DFT results

Within PET-OMat-S (machine-learned potential), the (1 0 0) surface plane of orthorhombic ordered La$_{2}$S$_{0.5}$Se$_{2.5}$ (space group #71) (8.6 Å slab) is found to have an E$_{surf}$ of 0.63 J/m².

The (0 0 1) surface plane of tetragonal CrAl$_{4}$ (space group #87) (10.3 Å slab) was studied in r²SCAN+SOC, where its electronic density of states near the Fermi level (within about 0.2 eV) equals 0.496 states/eV per atom, its maximum spin magnetic moment on a single atom equals 3.660 μB and its largest absolute orbital contribution to an atom's magnetic moment equals 0.013 μB.

Within DFT (r2SCAN), a neutral vacant Ni site (Va$_{\mathrm{Ni}}$) in inverse spinel NiMn$_{2}$O$_{4}$ (space group #74) (simulation box of 28 atoms) is found to have a mean radial displacement of the defect's first coordination shell (positive outward) of 0.113 Å and a largest displacement of a host atom of 0.135 Å.

Within DFT (PBEsol), the (1 0 0) surface plane of orthorhombic Rb$_{2}$KOCl (space group #63) (8.2 Å slab) is found to have an E$_{surf}$ of 0.30 J/m².

Within hybrid DFT (HSE06), trigonal CaIr$_{2}$O$_{6}$ (space group #162) is found to have an electronic density of states near the Fermi level (within about 0.2 eV) of 0.304 states/eV per atom, a spin polarization near E$_{F}$ of -100 % and a maximum spin magnetic moment on a single atom of 0.931 μB.

Within hybrid DFT (HSE06), the (1 0 1) surface plane of scheelite LuVO$_{4}$ (4.5 Å slab) is found to have a computed minimum direct band gap of 5.336 eV. Measurements on bulk LuVO4 (I41/amd) find a band gap of 3.87 eV (luminescence excitation spectra).

PtRh2S4 (space group I41/amd) was studied in r²SCAN+SOC, where its electronic density of states near the Fermi level (within about 0.4 eV) equals 0.494 states/eV per atom.

Sc2Hf3ZrZn6 (space group I4mm) was studied in DFT (PBEsol), where its ΔE$_{f}$ equals -0.28 eV atom⁻¹.